Simulation summary

r2SCAN+rVV10 gives the cesium nitride CsN3 [C2/m] a formation energy of -0.24 eV/atom. Measurements on CsN3 (I4/mcm) find a formation enthalpy of -19.66 kJ/mol (298.15 K, National Bureau of Standards evaluation of thermochemical measurements).

r2SCAN+rVV10 predicts that the lanthanum iridium germanide La2IrGe2 [C2/m] has a density ρ of 8.72 g/cm^3, a decomposition energy ΔEd (compound minus competing phases) of 39 meV/atom, a cohesive energy of 5.74 eV/atom and a D(EF) of 0.51 per eV per atom.

r2SCAN meta-GGA gives the (001) facet of lithium lutetium oxide LiLuO2 [I4_1/amd] an ionization potential of 4.15 eV.

r2SCAN meta-GGA gives the magnesium rhodium silicide MgRhSi [Pnma] a formation energy of -0.74 eV/atom.

r2SCAN meta-GGA predicts that T-YTaO4 has a density ρ of 7.48 g/cm^3, a decomposition energy ΔEd (compound minus competing phases) of 18 meV/atom and a cohesive energy of 7.42 eV/atom. In experiments on YTaO4 (phase not stated), the density is 7.5 g/cm³ (Nb-activated phosphor).

Our DFT code (PBEsol) predicts that MoS2: monolayer MoS2 with 4 O added, structure ffb60b has an energy change from the start of 0.43 eV.

VASP (PBE+U) predicts that Al11Ga25N36 containing the Ba–O defect complex has a defect level position above Ev of 0.9503 eV, a temperature of the DLTS peak maximum of 467 K, a luminescence energy E_lum of 2.45 eV and an electron capture coefficient (radiative) of 1.59 10⁻¹³ cm³/s.

r2SCAN meta-GGA predicts that intermetallic CoNi2Al3 [P-3m1] has a magnetization M of 0.00 Bohr magnetons per atom.